Simulation summary

olivine-type lithium cobalt(II) phosphate
functional: HSE06
largest atomic moment: 2.63 μB
magnetisation: 0.00 T
lead of parallel spins over the best other order: -8 meV per magnetic atom
expt.: ordered moment = 3.35 μB (olivine, for Co), saturation moment per atom = 0.5143 μB (olivine, orthorhombic, along b, pulsed-field magnetization)

Ti4FeCoPd3Sn4 (P4_2mc, tetragonal)
functional: r2SCAN
formation energy: -0.5 eV per atom

Nd2NI3 (P-1)
functional: vdW-DF-cx
density: 5.80 g/cm³
energy above competing phases: -47 meV/atom

YMgTiN3 (Pna2_1, orthorhombic)
functional: the learned potential PET-MAD, at its own relaxed structure and not DFT's
volume in a learned potential, at its own relaxed structure: 13.79 Å³ per atom
formation energy in a learned potential, at its own relaxed structures: -1.603 eV per atom
energy above rivals in a learned potential, at its own relaxed structures: 109 meV per atom

Sc3AsSe6 (C2/m, monoclinic)
functional: r2SCAN+rVV10
theoretical band gap: 1.1 eV

Ba3LaCuAs4 (Pm)
functional: r2SCAN
density: 5.35 g/cm³
energy above competing phases: 49 meV/atom
cohesive energy: 4.06 eV/atom
states at Fermi level: 0.02 per eV per atom

Cu3AlAs2 (P63/mmc)
functional: r2SCAN+rVV10
formation energy: 0.0 eV per atom

Ti4NbAl (P2_1/m, monoclinic)
functional: r2SCAN
mean linear thermal expansion at 300 K in the full quasi-harmonic approximation by r2SCAN: 8.3 10⁻⁶/K
share of the positive part of the expansion at 300 K that modes with a negative Grüneisen parameter cancel, by r2SCAN: 0.00 %

RhVS3 (P3m1)
functional: r2SCAN+rVV10
volume: 16 Å³ per atom

SrHfPtAu2 (Pmmm, orthorhombic)
functional: r2SCAN
formation energy: -0.7 eV per atom

CaBe2As2 (P-3m1, trigonal)
functional: r2SCAN
bulk modulus: 75 GPa

Sr3AlWN5 (C2/c, monoclinic)
functional: r2SCAN
density: 5.51 g/cm³
energy above competing phases: 40 meV/atom
cohesive energy: 5.32 eV/atom

ordered Sn0.8Si0.2 (P4_1, tetragonal)
functional: r2SCAN
density: 5.28 g/cm³
energy above competing phases: 75 meV/atom
cohesive energy: 3.47 eV/atom
states at Fermi level: 0.00 per eV per atom

BaFe2S4 (I422, tetragonal), start: r²SCAN
functional: spin-polarised G0W0 from r2SCAN
margin from the conduction edge up to the lowest empty d level by G0W0 from r2SCAN: 0.00 eV

NaNdF4 (P3, trigonal)
functional: r2SCAN0
remark: 4f levels left out
theoretical least direct gap: 10.98 eV

FePt (iron platinum) (Imma, orthorhombic)
functional: r2SCAN
largest atomic moment: 3.30 μB
magnetisation: 1.47 T
size of the spin polarisation at Fermi level: 51 %
lead of parallel spins over the best other order: 55 meV per magnetic atom
expt.: FePt (L1_0, P4/mmm): saturation magnetisation = 1.433 T (approximate); FePt (chemically ordered): ordered moment = 2.8 μB (for Fe, neutron diffraction)